Simulation summary

formula & symmetry & case & functional & remark & calculated bandgap [eV] & experiment \\
\hline
MgAs2 & - & (001) film, about 8 Å thick & PBEsol & - & 0.88 & - \\
Li2O & P42/mnm & - & LDA & - & 3.43 & Li2O (Fm-3m): band gap = 8.0 eV \\
RhSn2 & I4/mcm & - & r2SCAN & - & 0.00 & band gap = 0 eV (C16, a metal, no gap) \\
CaMgP$_{4}$Si$_{2}$ & I-4, no. 82 & (100) face, 9.5 Å film & r2SCAN & - & 0.86 & - \\
Ag$_{2}$Cu$_{7}$ & I4/mmm, no. 139 & (110) face, 5.8 Å film & HSE06 & - & 0.00 & - \\
ordered ZnAl$_{1.5}$Ga$_{0.5}$Se$_{4}$ & R-3m, no. 166 & - & HSE06 & - & 1.61 & - \\
CeLi$_{2}$N$_{2}$ & P-3m1, no. 164 & (10-11) face, 8.0 Å film & HSE06 & - & 2.60 & - \\
Ga$_{4}$LaNiRu$_{2}$ & R-3m, no. 166 & - & r2SCAN+rVV10 & - & 0.00 & - \\
ScBr3 & R-3 & sheet, 1 layer & HSE12 & - & 4.79 & bulk ScBr3 (R-3): optical gap = 3.5 eV (p to d band edge, approximate, optical absorption) \\
As$_{4}$Bi$_{2}$Po$_{6}$Se$_{3}$ & C2/m, no. 12 & - & HSE06+D3(BJ) & - & 0.39 & - \\
rubidium dibromoiodide & C2/m, no. 12 & - & DSH & - & 3.88 & - \\
Au$_{3}$Cu$_{2}$ & P-3m1, no. 164 & - & r2SCAN & - & 0.00 & - \\
AgAl$_{2}$Zr$_{2}$ & P4/mbm, no. 127 & (100) face, 6.6 Å film & HSE06 & - & 0.00 & - \\
Pb$_{2}$SSe$_{2}$Sn & P-3m1, no. 164 & (11-20) face, 8.5 Å film & LDA & - & 0.78 & - \\
Cr$_{3}$Pd$_{7}$ & C2/m, no. 12 & (110) face, 14.9 Å film & PBEsol & not the ground state & 0.00 & - \\
CuMnSrTe$_{3}$ & P2$_{1}$/m, no. 11 & (010) face, 8.3 Å film & HSE06 & - & 0.00 & - \\